First-principles data

According to HSEsol, a neutral aluminum-on-hafnium antisite (Al(Hf)) in rhombohedral Al₄HfZr₂C₆ (space group R3̄m, #166) (52-atom host supercell) has a N(E) within ~0.4 eV of EF of 0.131 states/eV per atom.
According to GGA-PBEsol, the (110) tetragonal silver metaborate surface (space group I4̄2d, #122) (slab thickness = 11.5 Å) has a CBM depth below vacuum of 4.46 eV.
According to PET-MAD-S 1.6 (machine-learned potential), hexagonal scandium monoselenide (space group P6₃/mmc, #194) has a volume of 20.7 Å3/atom. Experiment gives ScSe (Fm-3m) a volume of 20.09 Å³/atom (diffraction).
At the r²SCAN level, the (100) surface of AlB2P2As (space group C2) (5.1 Å film) shows a calculated energy band gap of 0.30 eV.
According to HISS, rhombohedral Nb₂Mn₃Pt (space group R3̄m, #166) has a N(E) within ~0.4 eV of EF of 0.564 states/eV per atom.
At the PET-OMat-S (machine-learned potential) level, Ti2Si5C7 (space group R3m) shows a bulk elastic modulus of 186 GPa.
According to GGA-PBEsol, orthorhombic Pt₅PdCo₄Ni₂ (space group Imm2, #44) has a volume of 12.9 Å3/atom.
At the GGA-PBEsol level, Sb substituting for Sn in Ca2SnGeTe4 (space group P2/m) (1 in 4) (remark: doubtful: the cell isn't fully relaxed) shows a M_tot per cell of 0.184 μB and a largest on-site spin moment of 0.054 μB.
At the MACE-MPA-0 (machine-learned potential) level, a neutral cobalt vacancy (V(Co)) in tetragonal Co₂AgCu (space group I4/mmm, #139) (supercell size: 36 atoms, reference: pure elements) shows a ΔEf of 0.46 eV.
At the GGA-PBEsol level, Sn substituting for Ga in Hf4GaC2Se (space group P-6m2) (1 in 4) shows a N(E) within ~0.4 eV of EF of 0.235 states/eV per atom.
At the GGA-PBEsol level, tetragonal Sc₅Ru₄Au (space group P4/mmm, #123) shows a N(E) within ~0.2 eV of EF of 0.575 states/eV per atom.
According to r2SCAN+D4, ZnSiSb2 (space group I-42d) has an enthalpy of formation of -0.01 eV per atom.